First-principles data

Compound; Symmetry; Case; Functional; Remark; Result; observed
rock-salt ScS; Fm-3m; -; PBEsol, at 300 K with vibrations; -; volume at 300 K with vibrations by PBEsol 17.28 Å³ per atom; volume 17.23 Å³/atom (diffraction)
NaZrTcH₆ (sodium zirconium technetium hydride); R3̄m, rhombohedral; -; r²SCAN; -; computed least direct gap 2.67 eV; -
Tl₂Se₃Cl₂; C2, monoclinic; -; r2SCAN+rVV10; -; net magnetic moment 0.00 μB/atom; -
ordered SrMg₁.₅Hg₀.₅; R3̄m, rhombohedral; -; r²SCAN; -; formation energy -0.23 eV/atom; -
Na₃Y₂Co₉O₁₈ (sodium yttrium cobalt oxide); C2/m, monoclinic; -; r²SCAN; -; computed band gap 1.84 eV; -
PbHfCl₆ (lead hafnium chloride); P3̄1c, trigonal; -; r²SCAN; -; electronic permittivity 3.86; -
Th2B; R-3m; -; r2SCAN, for the best-conducting or the mean polarisation; -; energy of the lowest plasmon for the best-conducting or the mean polarisation 14.05 eV; -
RbTaO₃ (rubidium tantalum oxide); P4mm, tetragonal; -; r²SCAN; -; formation energy -2.83 eV/atom; -
ThMg₂Ge₂ (thorium magnesium germanide); P3̄m1, trigonal; -; r2SCAN+rVV10; -; "density-of-states mass of the electrons 0.70 mₑ; electron mass in the lightest direction 0.19 mₑ; electron mass in the heaviest direction 0.27 mₑ; electrons' distance to the next band at their edge 1.11 eV; density-of-states mass of the holes 1.80 mₑ; hole mass in the lightest direction 0.36 mₑ"; -
TiNa₂Se₂S; Imm2, orthorhombic; -; G0W0 from r2SCAN, before the exciton; -; computed band gap by G0W0, before the exciton 2.53 eV; -
Li₄CdP₂ (lithium cadmium phosphide); R3m, rhombohedral; -; G0W0 from r2SCAN (with r2SCAN's spin-orbit coupling added); -; "computed least direct gap by G0W0 with spin-orbit coupling 2.04 eV; computed excess of the least direct gap over the band gap by G0W0 with spin-orbit coupling 0.00 eV"; -
Ra2DyBiO6; Fm-3m; -; r²SCAN; 4f moments left out; net magnetic moment 0.00 μB/atom; -
MoReRh2; P4/mmm; -; isotropic Eliashberg theory in PBEsol; -; superconducting temperature by isotropic Eliashberg theory 4.2 K; -
YbAlF₅ (ytterbium aluminum fluoride); C2/c, monoclinic; U: 5, valence: 2; r2SCAN+U, with Yb²⁺ and U = 5 eV; -; position of the highest filled 4f level by r2SCAN+U 5.4 eV; -
Nb₃AsTeI₅; Pm, monoclinic; -; a sum over the Fermi surface (r2SCAN on LDA's structure, without spin-orbit coupling); -; "resistivity times mean free path, along the worst axis 275.3 10⁻¹⁶ Ω m²; spin polarisation of the current, negative for the minority spin 0.0 %"; -
BaMg₂F₆ (barium magnesium fluoride); Fm3̄m, cubic; -; r2SCAN+rVV10; -; "lowest optical vibration at Γ 97 cm⁻¹; highest vibration at Γ, with the longitudinal shift 583 cm⁻¹"; -
Janus SnSeS; P3m1; -; r2SCAN+rVV10; -; "lowest optical vibration 145 cm⁻¹; highest vibration at Γ, with the longitudinal shift 329 cm⁻¹"; -
KZnB₃H₁₂; R3, rhombohedral; -; HSE; -; computed least direct gap 7.47 eV; -
ScC₂N₃Te; Pmma, orthorhombic; -; r2SCAN+rVV10; -; "density 2.80 g/cm³; energy above competing phases 472 meV/atom; cohesive energy 5.45 eV/atom"; -
MgSnF₄ (magnesium tin fluoride); C2/c, monoclinic; -; r2SCAN+rVV10; -; "density 4.77 g/cm³; energy above competing phases 23 meV/atom; cohesive energy 4.60 eV/atom"; -
Na2Ti3O7; P21/m; -; r²SCAN; -; formation energy -3.02 eV/atom; formation enthalpy -850 kcal/mol (298 K)
LaAg₂GaS₄ (lanthanum silver gallium sulfide); I222, orthorhombic; -; HSE; -; volume 21.9 Å³/atom; -
Sc₂Sr₃O₅Te; P4/mmm, tetragonal; -; r2SCAN+rVV10; or more; hole mass in the heaviest direction 50 mₑ; -
kyawthuite (BiSbO₄); C2/c, monoclinic; -; r²SCAN; -; "density-of-states mass of the electrons 1.38 mₑ; electron mass in the lightest direction 0.45 mₑ; electron mass in the heaviest direction 4.29 mₑ; electrons' distance to the next band at their edge 0.80 eV; density-of-states mass of the holes 4.08 mₑ; hole mass in the lightest direction 1.26 mₑ"; -
Li-Pt-Be compound LiPt₂Be; R3̄m, rhombohedral; -; r²SCAN; -; net magnetic moment 0.00 μB/atom; -
K₃Pd₇B₂ (potassium palladium boride); R3̄m, rhombohedral; -; r2SCAN, from the Fermi surface; -; mean plasma frequency 3.21 eV; -
SbSeBr; F-43m; -; r2SCAN+rVV10, averaged at 300 K; -; mean hole mass 3.256 mₑ; -
NaAcGeSe4; P21; -; r²SCAN; -; formation energy -1.32 eV/atom; -
CaSnH; P4/nmm; -; r²SCAN; -; "density 4.37 g/cm³; cohesive energy 3.16 eV/atom; states at Fermi level 0.162 per eV per atom"; -
TiLiOF₃; P1, triclinic; -; r2SCAN+D4; -; density 3.29 g/cm³; -
NaLiBa2F6; Fm-3m; -; r²SCAN; -; net magnetic moment 0.00 μB/atom; -
OsAlB; Cmcm; -; r²SCAN; -; net magnetic moment 0.00 μB/atom; -